Calculated properties

As measured, FeAl (Pm-3m) has a density of 5.6 g/cm³. With r2SCAN meta-GGA, we obtain for tetragonal FeAl (space group P4/mmm) a density of 5.44 g cm⁻³, an energy relative to the most stable decomposition products of 45 meV/atom, a cohesive energy of the solid of 4.33 eV per atom and a density of states at the Fermi level of 0.50 per eV per atom.
Calculations on monoclinic CrSiTeO$_7$ (space group P2$_1$/c) with r2SCAN+rVV10 yield a density of 5.08 g cm⁻³, an energy relative to the most stable decomposition products of 67 meV/atom and a cohesive energy of the solid of 5.04 eV per atom.
When GeTe (R3m) is measured, the formation enthalpy is -49.5 kJ/mol, or -0.2565 eV/atom (powder, 298 K). With r2SCAN+rVV10, we obtain for rhombohedral GeTe (space group R$\bar{3}$m) a formation enthalpy of -0.07 eV per atom.
With r2SCAN meta-GGA, we obtain for ScTh3P2O3N (space group Imm2) a magnetic moment of 0.00 Bohr magnetons per atom.
Calculations on RaBa2HfO5 (space group P4mm) with r2SCAN meta-GGA yield a mean atomic volume of 18.3 Å³ per atom.
Calculations on cubic SrCa$_3$Mg$_2$Ir$_2$O$_{12}$ (space group Pn$\bar{3}$) with r2SCAN meta-GGA (remark: the magnetic order is undecided) yield a largest atomic magnetic moment of 1.12 μB and a magnetisation μ$_{0M}$ of 0.00 T.
Calculations on the (100) face of cubic ScMgCu$_4$ (space group F$\bar{4}$3m) with r2SCAN meta-GGA yield a work function φ of 3.94 eV.
With r2SCAN meta-GGA, we obtain for Sr2Bi3RuO12 (space group C2) a modulus of rigidity (G) of 39 GPa and an elastic modulus of 101 GPa.
Calculations on hexagonal Lu$_2$Fe$_3$Co$_4$B$_3$ (space group P6/mmm) with r2SCAN meta-GGA yield a modulus of rigidity (G) of 106 GPa and an elastic modulus of 269 GPa.
Calculations on hexagonal ZrTiCr$_2$Ge$_2$ (space group P$\bar{6}$2m) with r2SCAN meta-GGA yield a density of 6.71 g cm⁻³, an energy relative to the most stable decomposition products of 64 meV/atom, a cohesive energy of the solid of 4.67 eV per atom and a density of states at the Fermi level of 0.42 per eV per atom.
Calculations on rhombohedral CaHfGe$_2$ (space group R$\bar{3}$m) with r2SCAN meta-GGA yield a magnetic moment of 0.00 Bohr magnetons per atom.
With r2SCAN+U, we obtain for tetragonal KFePdF$_6$ (space group I4/mmm) a B$_0$ of 85 GPa.
With r2SCAN+rVV10, we obtain for hexagonal Mn$_3$AlAs$_3$ (space group P6$_3$mc) a calculated band gap of 0.00 eV.
Calculations on rhombohedral InSnTe (space group R$\bar{3}$m) with r2SCAN meta-GGA yield a density of 5.39 g cm⁻³, an energy relative to the most stable decomposition products of 14 meV/atom and a cohesive energy of the solid of 2.95 eV per atom.
Calculations on Zr3TaN4 (space group Pm-3m) with r2SCAN meta-GGA yield a modulus of rigidity (G) of 155 GPa and an elastic modulus of 394 GPa.
With r2SCAN meta-GGA, we obtain for hexagonal ZnScN (space group P6$_3$/mmc) (remark: the magnetic order is undecided) a largest atomic magnetic moment of 0.09 μB, a magnetisation μ$_{0M}$ of 0.02 T, a magnitude of the spin polarisation P at the Fermi energy of 78 % and a ferromagnetic stabilization energy relative to the lowest competing magnetic order of 3 meV per magnetic atom.
With r2SCAN meta-GGA, we obtain for Ni2Pd3 (space group P4/nmm) a mean atomic volume of 13.3 Å³ per atom.
With r2SCAN meta-GGA, we obtain for the (001) face of tetragonal CaNi$_2$Si$_2$ (space group I4/mmm) (spin polarisation off) a specific surface energy of 1.41 J/m^2.
Calculations on monoclinic Mo$_2$Sb$_3$P$_2$ (space group C2/m) with r2SCAN+rVV10 yield a formation enthalpy of -0.04 eV per atom.
Calculations on monoclinic MgBePN$_3$ (space group Cc) with r2SCAN meta-GGA yield a modulus of rigidity (G) of 113 GPa and an elastic modulus of 282 GPa.
With r2SCAN+rVV10, we obtain for monoclinic MgNi$_5$As$_4$ (space group C2) a formation enthalpy of -0.31 eV per atom.
Calculations on hexagonal KAg$_3$P (space group P6$_3$/mmc) with r2SCAN meta-GGA yield a density of 5.68 g cm⁻³, a cohesive energy of the solid of 2.57 eV per atom and a density of states at the Fermi level of 0.29 per eV per atom.
Calculations on Y2Fe3Ir (space group P63/mmc) with r2SCAN meta-GGA yield a largest atomic magnetic moment of 2.83 μB, a magnetisation μ$_{0M}$ of 0.77 T, a magnitude of the spin polarisation P at the Fermi energy of 24 % and a ferromagnetic stabilization energy relative to the lowest competing magnetic order of 52.1 meV per magnetic atom.
With r2SCAN meta-GGA, we obtain for orthorhombic Ba$_3$B$_{17}$O$_4$ (space group Pmn2$_1$) a density of 4.32 g cm⁻³, an energy relative to the most stable decomposition products of 14 meV/atom and a cohesive energy of the solid of 6.26 eV per atom.
With derived from the RPA on a second structure type (on r2SCAN's orbitals), we obtain for KBaSb (space group F-43m) (type: ZrBeSi) an absolute value of ΔE$_{RPA}$ relative to the ZrBeSi structure type of 54 meV/atom.
With r2SCAN+rVV10, we obtain for monoclinic Cu$_2$Zn$_3$S$_4$ (space group Cm) a density of 4.56 g cm⁻³, an energy relative to the most stable decomposition products of 24 meV/atom, a cohesive energy of the solid of 3.55 eV per atom and a density of states at the Fermi level of 0.01 per eV per atom.
With r2SCAN+U, we obtain for NiFe2O4 (space group C2/m) a mean atomic volume of 10.3 Å³ per atom.
Calculations on triclinic FeInHf$_2$O$_6$ (space group P$\bar{1}$) with r2SCAN+U (remark: the magnetic order is undecided) yield a largest atomic magnetic moment of 3.44 μB, a magnetisation μ$_{0M}$ of 0.32 T and a ferromagnetic stabilization energy relative to the lowest competing magnetic order of 0.0 meV per magnetic atom.
Calculations on monoclinic MoSe$_4$ (space group P2$_1$) with r2SCAN+rVV10 yield a mean atomic volume of 25.1 Å³ per atom.
Calculations on trigonal Co$_2$Ga$_2$Al (space group P$\bar{3}$m1) with r2SCAN meta-GGA yield a density of 7.05 g cm⁻³, an energy relative to the most stable decomposition products of 112 meV/atom, a cohesive energy of the solid of 3.97 eV per atom and a density of states at the Fermi level of 0.69 per eV per atom.
With r2SCAN+D4, we obtain for trigonal Sb$_2$Po$_2$Se (space group P$\bar{3}$m1) a B$_0$ of 32 GPa.
With r2SCAN meta-GGA, we obtain for Rb2K4NaMg8Ga8NH2O2F48 (space group P1) a density of 3.19 g cm⁻³ and a cohesive energy of the solid of 4.39 eV per atom.